HSE06 run on Lu2CdS4 thiospinel finished: calculated E_gap = 2.1 eV [lab value: band gap = 2.5 eV (powder, 300 K, optical)]
r²SCAN+rVV10 run on TlGe2SbSe6 (space group P1) finished: calculated E_gap = 1.4 eV
HSE06 run on Cs2Cd2IBr5 (space group I422) finished: calculated E_gap = 1.7 eV
HSE06 run on KBaSCl (space group R3m) finished: calculated E_gap = 3.3 eV
HSE06 run on K16Si7O12 (space group P-43n) finished: calculated E_gap = 3.5 eV
r2SCAN run on cesium tantalum sulfide CsTaS3 (space group P6_3mc) finished: calculated E_gap = 0.7 eV
HSE06 run on LiIn2SbSe2 (space group I-4m2) finished: calculated E_gap = 0.8 eV
HSE06 run on K3NaAu2P2 (space group Pm) finished: calculated E_gap = 1.3 eV
r²SCAN+D4 run on HI (space group P-4) finished: calculated E_gap = 3.9 eV
r2SCAN run on CaYO(BO3) (space group R32) finished: calculated E_gap = 4.8 eV
HSE06 run on RhPS (space group Pca2_1) finished: calculated E_gap = 2.3 eV
r2SCAN run on yttrium zirconium hydride YZrH6 (space group Pm-3) finished: calculated E_gap = 0.0 eV
r²SCAN+rVV10 run on LuB2C (space group Pbam) finished: calculated E_gap = 0.0 eV
HSE06 run on CsLiHfTe3 (space group Cmcm) finished: calculated E_gap = 1.0 eV
GW (G0W0 from r²SCAN) run on indium gallium oxide In2Ga4O9 (space group C2/m), start: r²SCAN finished: calculated E_gap = 4.2 eV
r²SCAN+rVV10 run on cesium nickel phosphide Cs2NiP (space group P-6m2) finished: calculated E_gap = 0.0 eV
HSE06 run on rubidium platinum phosphide Rb2PtP2 (space group Cmcm) finished: calculated E_gap = 1.6 eV
HSE06 run on thallium copper beryllium telluride TlCuBe2Te4 (space group Pc) finished: calculated E_gap = 0.8 eV
HSE06+D3 run on Sc(SeH)S (space group Cmc21) finished: calculated E_gap = 1.8 eV
HSE06 run on SrSiF6 (space group Fm-3m) finished: calculated E_gap = 9.3 eV
HSE06 run on GeO2 (space group I-4m2) finished: calculated E_gap = 5.8 eV [lab value: GeO2 (rutile, P42/mnm): band gap = 4.68 eV]
HSE06 run on ZrOI2 (space group Immm) finished: calculated E_gap = 1.9 eV
r²SCAN+rVV10 run on Cs2TlScF6 (space group Fm-3m) finished: calculated E_gap = 5.4 eV
r²SCAN+rVV10 run on CoGaCrS4 (space group P3m1) finished: calculated E_gap = 0.0 eV
HSE06 run on lutetium tungsten oxide Lu6WO12 (space group R-3) finished: calculated E_gap = 4.3 eV
HSE06 run on Ti2N2IBr (space group Pmmn) finished: calculated E_gap = 0.6 eV
HSE06 run on LiGaH4 (space group I-4) finished: calculated E_gap = 6.0 eV
HSE06 run on RbLa(CN2)2 (space group R-3m) finished: calculated E_gap = 4.2 eV
HSE06 run on cotunnite-type SnCl2 (space group Pnma) finished: calculated E_gap = 3.9 eV [lab value: band gap = 3.9 eV]
r²SCAN+rVV10 run on lithium thallium mercury telluride LiTlHgTe2 (space group I-4m2) finished: calculated E_gap = 0.9 eV
HSE06 run on CsGaSBr2 (space group Pca2_1) finished: calculated E_gap = 4.4 eV
HSE06 run on Na2Si2O5 (space group Cc) finished: calculated E_gap = 6.1 eV